First-principles data

r²SCAN+rVV10 gives RhSnTe4 [C2/m, no. 12] a D(EF) of 0.47 per eV per atom.
r2SCAN predicts that LiCu2Se2 [P-3m1, no. 164] has a mean atomic volume of 17.5 Å3/atom.
r2SCAN gives LaHSe [P6_3/mmc, no. 194] a mean Bader charge on lanthanum atoms of 1.84 e, a mean Bader charge on hydrogen atoms of -0.61 e and a mean Bader charge on selenium atoms of -1.23 e.
r2SCAN predicts that CuNpF6 [I4/m, no. 87] has a spacing between the uppermost valence band and the next one of like spin of 0.00 eV and an energy separation between the spin-up and spin-down valence-band maxima of 0.48 eV.
r²SCAN+rVV10 gives LaPdSb [P6_3mc, no. 186] a plasma frequency of 0.90 eV, a vF,rms of 2.53 ×10⁵ m/s, a ρλ of 214 ×10⁻¹⁶ Ω m², a smallest principal plasma frequency of 0.50 eV, an ωp,max of 1.04 eV and a resistivity × MFP along the best axis of 164 ×10⁻¹⁶ Ω m².
r2SCAN gives BaLa2O4 [C2/c, no. 15] an effective electron mass at 2° to the ab-plane normal of 0.53 m0, an electron effective mass me* along the b direction of 0.55 m0 and an electron effective mass in a direction tilted 2 degrees from the a axis of 0.74 m0.
r2SCAN gives MoRh6Pd [P4/mmm] a D(EF) of 0.95 per eV per atom.
r2SCAN gives Hf6IrSn [R-3] an imaginary dielectric function ε2 (interband only) at 3 eV of 14 and an imaginary dielectric function ε2 (interband only) at 5 eV of 10.
r²SCAN+rVV10 shifted to the HSE06 gap predicts that AuScTe2 [P-42_1m, no. 113] has an index of refraction at 589 nm for light polarized perpendicular to the c-axis of 5.61 and a nc(589 nm) of 4.50.
r²SCAN+rVV10 gives BaSbTe2F [P4/nmm, no. 129] a CBM effective mass of 0.14 m0.
r²SCAN+U+rVV10 predicts that Tl4CoBr6 [Cc, no. 9] has a size of the spin moment per cobalt atom with spin-orbit interaction included of 2.57 μ_B and a total spin magnetic moment with spin-orbit coupling of 3.00 μB per formula unit.
r2SCAN gives antiperovskite MgNi3C a calculated bandgap of 0.00 eV. As measured, it has a band gap of 0 eV (a metal, no gap).